Computed values

Task: estimate the PBE+D3(BJ) result for CdZnH2F2 (space group Cmmm).
Answer: cell volume per atom 12 Å³/atom

Q: What does PET-OMat-S (machine-learned potential) give for KAlMo2O8 (space group P-3m1) (-1.2% biaxial strain parallel to (0001))?
A: The cell volume per atom is 16 Å³/atom.

Task: estimate the EAM (force field) result for CoPtNi2 (space group P2/m).
Answer: cell volume per atom 12 Å³/atom

Q: What does MEAM (force field) give for TiAl (space group P4/nmm) (-0.5% strain applied along the [100] axis)?
A: The cell volume per atom is 17 Å³/atom.

Task: estimate the CHGNet 0.3.0 (machine-learned potential) result for NbWO5 (space group I4mm).
Answer: cell volume per atom 19 Å³/atom

Task: estimate the MEAM (force field) result for FePd (space group P6_3/mmc) (-2% biaxial strain parallel to (0001)).
Answer: cell volume per atom 13 Å³/atom

Task: estimate the DFT (PBE) result for Mg3Zn3SSe5 (space group Cm) (+1.5% biaxial strain parallel to (001)).
Answer: cell volume per atom 25 Å³/atom

Q: What does PET-OMAD-S (machine-learned potential) give for WCoSi (space group Amm2) (-1.6% strain applied along the [010] axis)?
A: The cell volume per atom is 12 Å³/atom.

Task: estimate the SevenNet-0 (machine-learned potential) result for wurtzite CdSe.
Answer: cell volume per atom 30 Å³/atom
As measured, CdSe (P63mc) has a volume of 28.05 Å³/atom (diffraction).

Q: What does PET-OMat-S (machine-learned potential) give for Mg5Se4Te (space group I-4m2)?
A: The cell volume per atom is 28 Å³/atom.

Q: What does DFT (PBE) give for HfTiN2 (space group P-6m2)?
A: The cell volume per atom is 11 Å³/atom.

Q: What does PBE+D3(BJ) give for V3ReS4Se4 (space group P-6m2)?
A: The cell volume per atom is 18 Å³/atom.

Q: What does AM05+U give for TiSi2O6 (space group C2) (-0.8% biaxial strain parallel to (001))?
A: The cell volume per atom is 15 Å³/atom.

Task: estimate the PET-OMat-S (machine-learned potential) result for ScZr2Al (space group Fm-3m).
Answer: cell volume per atom 21 Å³/atom

Task: estimate the DFT (PBE) result for GdGaGe (space group P-6m2).
Answer: cell volume per atom 21 Å³/atom

Q: What does DFT (PBEsol) give for W2MoSi6 (space group C222) (+1% biaxial strain parallel to (001))?
A: The cell volume per atom is 13 Å³/atom.

Task: estimate the DFT-LDA result for HgSiSb2 (space group R3m) (at 1.5 GPa).
Answer: cell volume per atom 29 Å³/atom

Task: estimate the DFT-LDA result for 4H-SiC (space group P6_3mc).
Answer: cell volume per atom 10 Å³/atom
Measurements on SiC (R3m) find a volume of 10.33 Å³/atom (diffraction).

Task: estimate the DFT (PBEsol) result for SbFeO3 (space group P4mm) (remark: not the ground state).
Answer: cell volume per atom 13 Å³/atom

Q: What does DFT (PBE) give for SrCuP (space group P63/mmc)?
A: The cell volume per atom is 21 Å³/atom.

Task: estimate the GFN1-xTB (tight binding) result for InGaN2 (space group R3m).
Answer: cell volume per atom 15 Å³/atom

Task: estimate the MACE-MPA-0 (machine-learned potential) result for GaAl (space group R-3m).
Answer: cell volume per atom 17 Å³/atom

Task: estimate the r2SCAN meta-GGA result for Cu8SbAs3 (space group Amm2) (-0.5% biaxial strain in the (010) plane).
Answer: cell volume per atom 14 Å³/atom

Q: What does r2SCAN meta-GGA give for PbSn (space group Pm-3m)?
A: The cell volume per atom is 29 Å³/atom.

Task: estimate the DFT-LDA result for Li2VSe2 (space group P-4m2) (ferromagnetic).
Answer: cell volume per atom 19 Å³/atom

Q: What does rev-vdW-DF2 give for GaSb (space group Pa-3)?
A: The cell volume per atom is 27 Å³/atom.

Q: What does vdW-DF-cx give for ReSSe (space group P-3m1)?
A: The cell volume per atom is 18 Å³/atom.

Task: estimate the PET-MAD-S 1.6 (machine-learned potential) result for WTi2SnS8 (space group C2/m).
Answer: cell volume per atom 20 Å³/atom

Task: estimate the DFT (PBEsol) result for Ni2GeSi (space group Pmm2) (+1.6% strain applied along the [001] axis).
Answer: cell volume per atom 12 Å³/atom

Q: What does r2SCAN meta-GGA give for In5N2P3 (space group Cm) (-2% biaxial strain in the (11-20) plane)?
A: The cell volume per atom is 21 Å³/atom.

Q: What does PBE+D3 give for wurtzite AlAs (space group P6_3mc)?
A: The cell volume per atom is 23 Å³/atom.
Experimentally, AlAs (F-43m) has a volume of 22.67 Å³/atom (diffraction).

Q: What does DFT (PBEsol) give for MnWO4 (space group Cmmm) (↑↓↑↓ spin stacking of (110) planes)?
A: The cell volume per atom is 11 Å³/atom.
Measurements on MnWO4 (P2/c) find a volume of 11.50 Å³/atom (diffraction).